DFT results

According to HSE06, ordered CdSe0.25Te0.75 in Pm (-1.5% biaxial strain in the (001) plane) has a calculated smallest valence-to-conduction band gap at the same k-point of 1.295 eV, an E(ε) − E(0) of 3.050 meV per atom and a mean biaxial stress (tension positive) of -0.967 GPa.

According to PBEsol, Ca2PtPd in P4/mmm has a ΘD (elastic) of 227.9 K.

According to HSE06, Ge3N4 in P31c (+3.6% biaxial strain in the (11-20) plane) has a calculated energy band gap of 3.31 eV.

According to MS-B86bl, MgHfAsP in P2/m has an atomic volume of 19.7 Å^3/atom.

According to GLLB-SC, LiTiRhPb in F-43m (-0.5% uniaxial strain along [001]) has a calculated smallest valence-to-conduction band gap at the same k-point of 1.881 eV.

According to PBEsol, the lutetium gallium aluminum nitride Lu3GaAlN5 in I4mm (on the lattice of Sc3GaAlN5) (remark: without LO-TO splitting) has a highest optical phonon frequency at Γ of 831 1/cm.

At the rVV10 level, WVS3Se in P3m1 shows a single-crystal elastic constant C13 of 13.51 GPa, a single-crystal elastic constant C33 of 57.13 GPa, a single-crystal elastic constant C44 of 11.75 GPa, a largest atomic spin magnetic moment of 0.771 μB and a Poisson's ratio (Voigt–Reuss–Hill average) of 0.253.

According to PET-OMat-S (machine-learned potential), KIrS2 in P3m1 (remark: doubtful: the cell is unstable against strain in DFT) has a single-crystal elastic constant C11 of 130.9 GPa, a single-crystal elastic constant C12 of 41.90 GPa, a single-crystal elastic constant C13 of 33.82 GPa, a single-crystal elastic constant C33 of 97.83 GPa and a single-crystal elastic constant C44 of -23.15 GPa.

At the HSE06 level, Cd3S2Te in P3m1 shows a calculated smallest valence-to-conduction band gap at the same k-point of 0.759 eV.

According to r2SCAN, the Mg-Cd-Sc-In compound Mg2CdSc6In3 in C2/m (+1.2% biaxial strain in the (100) plane) (remark: without LO-TO splitting) has a highest optical phonon frequency at Γ of 286 1/cm.

According to r2SCAN, CaPd2As2P2 in Immm has an atomic volume of 20.8 Å^3/atom.

At the LDA level, the barium titanium telluride Ba3Ti2Te6 in I4/mmm (remark: doubtful: it includes the strain energy of another functional's geometry) shows a heat of formation of -1.19 eV atom⁻¹.

At the AM05 level, rock-salt InAs in Fm-3m (-2% biaxial strain in the (001) plane) shows a calculated energy band gap of 0.00 eV. Experimentally, unstrained InAs (phase not stated) has a band gap of 0.36 eV (direct, approximate value).

At the HLE17 level, the yttrium indium tantalum oxide Y2InTaO7 in Ama2 (remark: doubtful) shows a CBM effective mass of 1.52 m₀.

According to MACE-MPA-0 (machine-learned potential), BaSr4N2O2 in C2/m has an atomic volume of 22.3 Å^3/atom.

At the SCAN level, zinc blende Sn0.5Ge0.5 (remark: doubtful: it includes the strain energy of another functional's geometry) shows an enthalpy of mixing ΔH_mix with respect to pure Fd-3m germanium and Fd-3m tin of 46.68 meV per atom.

At the r2SCAN level, the Nb-Ta-V compound NbTaV in Imma (+4.5% shear strain between [100] and [001]) shows a density of states within about 0.2 eV of the Fermi energy of 1.229 states/eV per atom, an E(ε) − E(0) of 4.795 meV per atom and a shear stress of 2.046 GPa.

At the LDA level, the Ca-Y-Cu compound CaYCu4 in F-43m shows an atomic volume of 15.7 Å^3/atom.

According to LDA (VWN), the Mo-Cu-Au compound MoCu2Au2 in P-3m1 has a calculated energy band gap of 0.00 eV.

At the r2SCAN level, the Zr-Pd-Al compound Zr2PdAl3 in R-3m (-1.5% uniaxial strain along [1-100]) shows an atomic volume of 17.2 Å^3/atom.

At the r2SCAN level, TiNi2In in Fm-3m shows a heat of formation of -0.37 eV atom⁻¹. In the lab, it shows a formation enthalpy of -114 kJ/mol (298 K, direct reaction calorimetry).

According to PET-OMat-S (machine-learned potential), the Ta-Au compound TaAu in Pmma (remark: without LO-TO splitting) has a highest optical phonon frequency at Γ of 160 1/cm.

According to r²SCAN+SOC, ordered Al0.25In0.75P0.75Sb0.25 in Pm (+2.4% uniaxial strain along [100]) has an atomic volume of 26.6 Å^3/atom.

According to r2SCAN, Be2CuAlTe4 in I-42m (at 3 GPa) has a lowest zone-center optical phonon frequency (negative if imaginary) of 77.81 1/cm, a direction-averaged optical dielectric constant of 7.710 and a polarization-averaged long-wavelength refractive index of 2.777.